perturbation theory (r2SCAN) predicts that Hg2CdZnS4 in I-42m has an optical dielectric constant (AMSET input) of 7.2. r2SCAN gives Sr2Pt8P in Amm2 a formation energy from the elements of -0.79 eV per atom. r2SCAN+U+rVV10 predicts that CaCo2O4 in I41/a has a net magnetic moment μ of 0.00 Bohr magnetons per atom. Measurements on Nb3B2 (P4/mbm) find a density of 8 g/cm³ (X-ray). r2SCAN predicts that Nb3B2 in P4/mbm has a D_calc of 7.86 g/cm³, an energy above the lowest-energy combination of other phases of -33 meV atom⁻¹, an E_coh per atom of 7.03 eV per atom and a density of states at the Fermi level of 0.27 per eV per atom. As measured, Pd2Si (P-62m) has a linear thermal expansion coefficient of 15.5 10⁻⁶/K. r2SCAN, quasi-harmonic to first order predicts that hexagonal Pd2Si has a r²SCAN orientation-averaged coefficient of linear thermal expansion at room temperature of 14.49 ppm/°C, an average linear thermal expansion coefficient from 300 to 1000 K calculated with r2SCAN of 15.1 ppm/°C, an average Grüneisen parameter at room temperature (r2SCAN) of 2.95 and a r2SCAN thermal pressure coefficient at room temperature of 8.03 MPa/K. In experiments on ZnSnAs2 (I-42d), the thermal conductivity is 15 W/(m K) (chalcopyrite, 300 K). r2SCAN gives chalcopyrite ZnSnAs2 in I-42d (temperature: 300) a maximum directional lattice thermal conductivity at room temperature from the Boltzmann transport equation with r2SCAN of 18.06 W m-1 K-1, an isotropic average of the lattice thermal conductivity tensor at room temperature without isotopic disorder (phonon Boltzmann equation, r2SCAN meta-GGA) of 17.76 W m-1 K-1, a fractional four-phonon contribution to the inverse lifetime of heat-carrying phonons at room temperature from Boltzmann transport theory at the r2SCAN level of 10.5 %, a r2SCAN BTE mean free path Λ_50 at 50% thermal conductivity accumulation at room temperature of 238.2 nm, an aa component of the lattice thermal conductivity tensor at room temperature (BTE with r2SCAN force constants) of 16.96 W m-1 K-1 and a κ_lat,b (300 K, BTE, r2SCAN) of 16.96 W m-1 K-1. r2SCAN+rVV10 gives the (100) surface plane of Zr3O3N2 in Cmcm a γ_surf of 1.41 J/m^2. r2SCAN+rVV10 gives AgCd2InSe4 in I-42m a maximum directional lattice thermal conductivity at room temperature from the Boltzmann transport equation with r2SCAN of 1.51 W m-1 K-1. Boltzmann equation in r2SCAN+U predicts that CoTi2O5 in Cmcm has a κ_C/(κ_P + κ_C) at room temperature (r2SCAN+U phonon BTE) of 7.47 % and an average phonon linewidth-to-frequency ratio at room temperature from the Boltzmann transport equation with r2SCAN+U of 2.97 %. r2SCAN+rVV10 predicts that In2TeSe4 in I4/m has a formation energy from the elements of -0.49 eV per atom. PBEsol gives BaLaBi in I4/mmm a shear modulus G of 14 GPa and a Young's modulus E of 37 GPa. Boltzmann equation in r2SCAN gives NdAlGe in I41md a relative coherence contribution to the lattice thermal conductivity at room temperature (BTE, r2SCAN) of 0.79 % and an average phonon linewidth-to-frequency ratio at room temperature from the Boltzmann transport equation with r2SCAN of 0.65 %. Experiment gives BaCu2O2 (I41/amd) a volume of 16.48 Å³/atom (diffraction). r2SCAN+U+rVV10 gives BaCu2O2 in I41/amd a volume of 16.1 Å3/atom. r2SCAN predicts that NaSr4Ge3 in I4/mcm (remark: the magnetic order is undecided) has a largest atomic magnetic moment of 0.04 μ_B, a μ_0M of 0.02 T and a Fermi-level spin polarization magnitude of 54 %. rev-vdW-DF2 predicts that YPo3 in Cmcm has a D_calc of 8.89 g/cm³, an energy above the lowest-energy combination of other phases of -9 meV atom⁻¹ and a density of states at the Fermi level of 0.322 per eV per atom. r2SCAN gives the (001) surface plane of Ti3AlO in Cmcm a γ_surf of 1.93 J/m^2. r2SCAN gives La2Ga2Sn3 in C2/m a volume of 27.5 Å3/atom. r2SCAN+rVV10 gives LiTiO2 in I41/amd a shear modulus G of 130 GPa and a Young's modulus E of 314 GPa. r2SCAN+rVV10 gives chalcopyrite ZnSiAs2 in I-42d a maximum directional lattice thermal conductivity at room temperature from the Boltzmann transport equation with r2SCAN of 23.79 W m-1 K-1 and a relative increase in κ_ph at room temperature with all elements monoisotopic (r²SCAN including dispersion forces) of 4.1 %. r2SCAN gives the (230) surface of Nd11Au4In9 in Cmmm a work function Φ of 3.55 eV. r2SCAN+U+rVV10 predicts that RhBr3 in Pnma has a net magnetic moment μ of 0.00 Bohr magnetons per atom. r2SCAN predicts that LiCa2Ga3 in Cm has a volume of 21.7 Å3/atom. r2SCAN predicts that TiSn4O10 in P-1 has an aa component of the lattice thermal conductivity tensor at room temperature (BTE with r2SCAN force constants) of 17.73 W m-1 K-1, a κ_lat,b (300 K, BTE, r2SCAN) of 19.89 W m-1 K-1, a c-axis lattice thermal conductivity at room temperature from the Boltzmann transport equation with r2SCAN of 19.61 W m-1 K-1, a r2SCAN BTE mean free path Λ_50 at 50% thermal conductivity accumulation at room temperature of 81.3 nm, an isotropic average of the lattice thermal conductivity tensor at room temperature without isotopic disorder (phonon Boltzmann equation, r2SCAN meta-GGA) of 19.76 W m-1 K-1 and a fractional four-phonon contribution to the inverse lifetime of heat-carrying phonons at room temperature from Boltzmann transport theory at the r2SCAN level of 3.6 %. HSE06 gives GaSiO3 in C2/c a theoretical electronic band gap of 4.25 eV. Measurements on Nd2O3 (P-3m1) find a formation enthalpy of -435 kcal/mol, or -3.77 eV/atom (298 K). HSE06 gives Nd2O3 in R-3c a formation energy from the elements of -3.41 eV per atom. r2SCAN gives CuBeGaSe3 in I-42d a formation energy from the elements of -0.67 eV per atom. Boltzmann equation in r2SCAN+U+rVV10 predicts that CrBr3 in P63/mcm has a κ_C/(κ_P + κ_C) at room temperature (r2SCAN+U phonon BTE) of 1.13 % and an average phonon linewidth-to-frequency ratio at room temperature from the Boltzmann transport equation with r2SCAN+U of 1.28 %. r2SCAN gives CsW(PO4)2 in C2/m a shear modulus G of 24 GPa and a Young's modulus E of 60 GPa. r2SCAN gives Y2NiMnO6 in P21/c (temperature: 300) (remark: without scattering by spins) a maximum directional lattice thermal conductivity at room temperature from the Boltzmann transport equation with r2SCAN of 8.10 W m-1 K-1, an isotropic average of the lattice thermal conductivity tensor at room temperature without isotopic disorder (phonon Boltzmann equation, r2SCAN meta-GGA) of 7.52 W m-1 K-1, an aa component of the lattice thermal conductivity tensor at room temperature (BTE with r2SCAN force constants) of 7.32 W m-1 K-1, a κ_lat,b (300 K, BTE, r2SCAN) of 7.06 W m-1 K-1 and a c-axis lattice thermal conductivity at room temperature from the Boltzmann transport equation with r2SCAN of 8.09 W m-1 K-1. HSE06 predicts that Mg2CdZn2S5 in I-4m2 has a theoretical electronic band gap of 3.39 eV. r2SCAN gives ZnAl2O4 spinel a Debye average elastic wave velocity (v_m) of 5.38 km/s, a highest acoustic velocity v_max over all propagation directions of 9.44 km/s, a min. single-crystal sound speed (all directions) of 3.89 km/s, a polycrystalline acoustic impedance of 40.8 MRayl and a minimum lattice thermal conductivity at room temperature (Cahill model) of 1.60 W m-1 K-1. In experiments on Li2SnS3 (C2/c), the band gap is 2.38 eV. HSE06 predicts that Li2SnS3 in Cc has a theoretical lowest direct bandgap of 2.91 eV.